DFT results

With DFT-PBE, we obtain for the potassium niobium oxide KNbO<sub>3</sub> in #99 ((001) in-plane biaxial strain of +0.75%) an energy relative to the unstrained cell of 1.313 meV/atom and a mean in-plane stress, positive in tension of 2.000 GPa.
Calculations on a free-standing 2D crystal of hafnium zirconium tin selenide HfZrSn<sub>2</sub>Se<sub>8</sub> with optB88-vdW yield a work function of 6.10 eV.
With DFT-PBEsol, we obtain for layered TiLiO<sub>2</sub> in #166 (ε_[1-100] = -0.8%, uniaxial) a density of states at the Fermi level of 0.367 states/eV per atom, a mean Fermi velocity of 4.610 10⁵ m/s, an energy relative to the unstrained cell of 0.588 meV/atom and a uniaxial stress, positive in tension of -2.418 GPa.
With LAK, we obtain for rutile TaO<sub>2</sub> in #136 (remark: doubtful: it includes the strain energy of another functional's geometry) a formation energy of -2.88 eV per atom.
Calculations on a free-standing 2D crystal of indium scandium telluride InScTe<sub>3</sub> with DFT-PBEsol (remark: doubtful) yield an electron affinity of 4.78 eV.
With LAK, we obtain for Ag<sub>5</sub>NiSn<sub>2</sub> intermetallic in #25 (ε_[001] = +2.4%, uniaxial) a density of states within about 0.2 eV of the Fermi level of 0.376 states/eV per atom and a uniaxial stress, positive in tension of 1.333 GPa.
With DFT-PBEsol, we obtain for a free-standing 2D crystal of tungsten sulfide WS<sub>2</sub> (-0.75% in-plane uniaxial strain perpendicular to the shortest lattice vector) a work function of 5.70 eV.
Calculations on PbI4 in P-43m with SCAN yield a density of states within about 0.2 eV of the Fermi level of 0.731 states/eV per atom.
With WC, we obtain for AlBSb2 in R3m (at 3 GPa) a density of states within about 0.2 eV of the Fermi level of 0.051 states/eV per atom.
Calculations on MoWS<sub>2</sub>Se<sub>2</sub> in #156 with GFN1-xTB (tight binding) yield a mean electron effective mass of 0.97 electron masses.
Calculations on the ruthenium vanadium oxide RuVO<sub>3</sub> in #161 with DFT-PBE yield a lattice constant a of 4.860 Å, a lattice constant c of 14.87 Å, a density of 6.548 g/cm³ and a mean distance to the nearest neighbour of 1.955 Å.
Calculations on zinc-blende HfC with DFT-PBE yield a computed band gap of 0.29 eV.
With DFT-r2SCAN, we obtain for a free-standing 2D crystal of ZnH<sub>2</sub>O<sub>2</sub> a height between the outermost atoms of 3.986 Å, a lattice constant a of 3.177 Å and a mean distance from the Zn site to its 6 nearest neighbours of 2.104 Å.
Calculations on the gallium aluminum arsenide Ga<sub>2</sub>AlAs<sub>3</sub> in #156 ((0001) in-plane biaxial strain of -1.5%) with PBE0@PBE yield a computed smallest direct gap of 2.356 eV.
Calculations on Ru<sub>4</sub>GeSi<sub>3</sub> in #146 with PET-OMAD-S (machine-learned potential) yield an elastic constant C44 of 77.23 GPa, a Poisson's ratio (Hill average) of 0.302, a longitudinal speed of sound in a polycrystal of 5.863 km/s, a transverse speed of sound in a polycrystal of 3.120 km/s and an elastic Debye temperature of 439.5 K.
Calculations on the indium gallium selenide InGa<sub>3</sub>Se<sub>4</sub> in #156 with PBE+D3(BJ) yield a volume of 25.7 Å³ per atom.
Calculations on In2GaP3 in Imm2 with PBE+D3(BJ) yield a computed band gap of 0.90 eV.
Calculations on Ge<sub>3</sub>As<sub>4</sub> in #176 with DFT-PBE (remark: doubtful: it includes the strain energy of another functional's geometry) yield a formation energy of 0.19 eV per atom.
Calculations on hcp Co (ε_[0001] = -1%, uniaxial) with DFT (LDA) yield a density of states within about 0.2 eV of the Fermi level of 0.908 states/eV per atom, a mean Fermi velocity of 3.497 10⁵ m/s, a spin polarisation near the Fermi level of -42.61 % and a largest spin moment on one atom of 1.509 μB. Experimentally, unstrained Co (P63/mmc) has an ordered moment of 1.71 μB (powder, for Co).
With MACE-MPA-0 (machine-learned potential), we obtain for NbZn3 in Pm-3m (on the lattice of MnZn3) a longitudinal speed of sound in a polycrystal of 6.537 km/s, a transverse speed of sound in a polycrystal of 3.496 km/s and an elastic Debye temperature of 480.9 K.
With DFT-PBE, we obtain for PbZnPSb in #25 (remark: without LO-TO splitting) a highest zone-center phonon frequency of 262 cm⁻¹.
Calculations on the indium aluminum selenide InAlSe<sub>3</sub> in #194 with DFT-PBE yield a density of 5.026 g/cm³, a mean distance to the nearest neighbour of 2.587 Å, a lattice constant a of 4.217 Å, a lattice constant c of 16.25 Å and a mean distance from the Se site to its first shell of neighbours of 2.684 Å.
Calculations on Li<sub>2</sub>Sr intermetallic in #227 with PET-OMat-S (machine-learned potential) yield a longitudinal speed of sound in a polycrystal of 3.001 km/s, a transverse speed of sound in a polycrystal of 1.151 km/s and an elastic Debye temperature of 122.0 K.
Calculations on the gallium phosphide GaP in #194 with WC yield a density of states within about 0.2 eV of the Fermi level of 0.365 states/eV per atom.